DFT results

compound; space group; case; observed; theory; remark; result
Ta2W2Mo; I4mm; +3% uniaxial strain along [100], other dimensions held; -; PBEsol; -; lowest q = 0 optical phonon frequency ν_opt (minus sign if imaginary) 91.68 1/cm
Nb2Pt; I4/mcm; at a pressure of 12 GPa; -; r2SCAN; -; near-Fermi-level density of states (DOS, window half-width ≈ 0.2 eV) 0.865 states/eV per atom
D019 Fe3Ga; P63/mmc; -; Fe3Ga (Fm-3m): ordered moment 2.18 μB (for Fe, 298 K, site D); MS-B86bl; -; "near-Fermi-level density of states (DOS, window half-width ≈ 0.2 eV) 0.552 states/eV per atom; spin polarization ratio near the Fermi energy -44.70 %; largest local magnetic moment (spin contribution) 2.376 μ_B"
HgO6Ra2Se; Fm-3m; -; -; r2SCAN; -; near-Fermi-level density of states (DOS, window half-width ≈ 0.2 eV) 0.602 states/eV per atom
MgNbSb; P4/nmm; -; -; PBEsol; -; lowest q = 0 optical phonon frequency ν_opt (minus sign if imaginary) 59.08 1/cm
zincblende CSi; -; +4.5% biaxial strain in (111), no Poisson relaxation; unstrained CSi (3C, F-43m): smallest direct gap 6.0 eV (298 K); WC; -; calculated minimum vertical band gap 4.058 eV
C2Hf4SbTe; P-6m2; -; -; PET-OMat-S (machine-learned potential); -; mean atomic volume 17.6 Å³ per atom
CrInO2; R-3m; (11-20)-plane biaxial strain: +0.5%; -; PBEsol; -; lowest q = 0 optical phonon frequency ν_opt (minus sign if imaginary) 59.52 1/cm
CdHg3MgSe5; R3m; -; -; PBEsol; -; "C44 12.39 GPa; ν (Hill average) 0.370; aggregate compressional wave velocity VP 3.223 km s⁻¹; polycrystalline shear wave velocity 1.465 km s⁻¹; Debye temperature ΘD from the average sound velocity 161.6 K"
Al3Ca3In2Zn; P-62m; -; -; PBEsol; -; "C33 69.66 GPa; C44 52.29 GPa; ν (Hill average) 0.247; aggregate compressional wave velocity VP 4.795 km s⁻¹; polycrystalline shear wave velocity 2.779 km s⁻¹; Debye temperature ΘD from the average sound velocity 324.2 K"
ordered InP0.75Sb0.25; Amm2; -; -; LC-ωPBE; -; calculated minimum vertical band gap 4.936 eV
O3Te; R-3c; (10-10)-plane biaxial strain: -1.6%; unstrained O3Te (R-3c): a = 4.896, c = 13.022 Å (diffraction), density 5.1 g/cm³; r2SCAN; -; "lattice constant c 12.87 Å; crystal density 6.463 g/cm³; mean distance to the closest neighbouring atom 1.906 Å; shortest center-to-vertex distance in the Te coordination polyhedron 1.904 Å; longest Te bond length in the first coordination shell 1.914 Å; strain perpendicular to the (10-10) plane 0.960 %"
Al2AuTi; P4/mmm; -; -; r2SCAN; -; electron-phonon resistivity at 300 K 12.7 μΩ·cm
L12 Pd3V; -; -; -; HSE06; -; calculated band-gap energy 0.00 eV
Hf3MoN4; I4/mmm; -; -; OFR2; -; near-Fermi-level density of states (DOS, window half-width ≈ 0.2 eV) 0.516 states/eV per atom
Cd3Mg2Se2Te3; Imm2; -; -; PBEsol; doubtful; static dielectric constant κ 9.9
wurtsalt N2ZnZr; -; -; -; PBEsol; -; "mean electronic dielectric constant ε∞ 8.906; long-wavelength refractive index n∞ averaged over polarisation directions 2.984; Δn (ne − no) -0.310"
BaIn2O4; Fd-3m; at 1.5 GPa; BaIn2O4 (monoclinic, P21/c) at ambient pressure: band gap 2.8 eV (powder, diffuse reflectance); HSE06; -; calculated minimum vertical band gap 3.307 eV
ordered MoS1.2Se0.8; Cm; -; -; r²SCAN+D3(BJ); -; directional harmonic mean hole mass ⟨1/mh*⟩⁻¹ 0.807 m_e
ilmenite-type MgMnO3; -; -; -; r2SCAN; not the ground state; mean atomic volume 9.6 Å³ per atom
ClCuK2; Cmcm; constrained to the K2CuBr lattice; -; PBEsol; "doubtful: a control may not isolate what it is meant to, or may not be quite as described; without LO-TO splitting"; highest Γ-point phonon frequency 232 1/cm
Cd2Cl8PdRb2; C2/m; -; -; r2SCAN; -; ΔEf -1.49 eV atom⁻¹
ordered HgSe0.4Te0.6; R3m; +0.75% strain applied along the [1-100] axis; -; r2SCAN; -; "E_strain 0.171 meV/atom; tension-positive uniaxial stress 0.250 GPa"
K3RbCl4F4; Amm2; -; -; WC; doubtful: it includes the strain energy of another functional's geometry; alloy formation enthalpy from the I4/mmm parent compounds RbClF and KClF 3.953 meV/atom
P3Sc4Se; Pm-3m; -; -; PET-OMAD-S (machine-learned potential); -; mean atomic volume 18.4 Å³ per atom
CsIr3Rb2S6; Cm; (001)-plane biaxial strain: -2%; -; HSE06; without LO-TO splitting; highest Γ-point phonon frequency 384 1/cm
CO2; C2; (001)-plane biaxial strain: -2%; unstrained CO2 (Pa-3): volume 14.82 Å³/atom (150 K, diffraction); PBEsol; -; mean atomic volume 8.9 Å³ per atom
Ag2CaPbBr6; R3; -; -; PBEsol; -; static dielectric constant κ 12.1
SrCa2As2; P-3m1; -; -; r2SCAN; -; "a-axis length 4.811 Å; lattice constant c 7.635 Å; crystal density 3.447 g/cm³; mean distance to the closest neighbouring atom 2.990 Å"
Co4GaTi; F-43m; -; -; r2SCAN; doubtful; lowest q = 0 optical phonon frequency ν_opt (minus sign if imaginary) 118.3 1/cm
CoNbO3; R-3; -; -; PET-OMat-S (machine-learned potential); not the ground state; lowest q = 0 optical phonon frequency ν_opt (minus sign if imaginary) 141.8 1/cm
CoLaSi; I41md; constrained to the LaPdSi lattice; -; r2SCAN; -; "mean distance to the closest neighbouring atom 2.707 Å; mean Co-site bond distance (CN = 3) 2.459 Å"